First-principles data

SrMgAl4C4 (P2/m); HSE06 hybrid DFT; theoretical direct gap Eg^dir: 1.90 eV
silicon(IV) fluoride (SiF4) (I4/mmm, no. 139); HSE06 hybrid DFT; theoretical direct gap Eg^dir: 8.94 eV
AcGaO3 (Pm-3m, no. 221); HSE06 hybrid DFT; theoretical direct gap Eg^dir: 5.01 eV
ZnSiAs2 (P-42c); HSE06 hybrid DFT; theoretical direct gap Eg^dir: 1.27 eV; vs measured: ZnSiAs2 (chalcopyrite, I-42d): smallest direct gap = 2.13 eV (298 K)
Ba8Bi3C6H6Te3I4F15 (P3, no. 143); HSE06 hybrid DFT; theoretical direct gap Eg^dir: 1.79 eV
silver chromium thiophosphate (AgCrP2S6) (P312, no. 149); HSE06 hybrid DFT; theoretical direct gap Eg^dir: 1.84 eV; vs measured: AgCrP2S6 (P2/c): optical gap = 1.32 eV (300 K, absorption onset from transmission and reflection)
Ba2Gd2O5 (P4mm, no. 99); HSE06 hybrid DFT; theoretical direct gap Eg^dir: 3.90 eV; theoretical band gap including spin-orbit coupling: 3.79 eV
LiAlSiS4 (P-42c, no. 112); HSE06 hybrid DFT; theoretical direct gap Eg^dir: 4.06 eV